Computed values

When S3 Sn1 Tl4 (I4cm, no. 108) is calculated with DFT (r2SCAN), the volume is 28 Å³/atom. In experiments on S3 Sn1 Tl4 (P4/ncc), the volume is 27.26 Å³/atom (diffraction).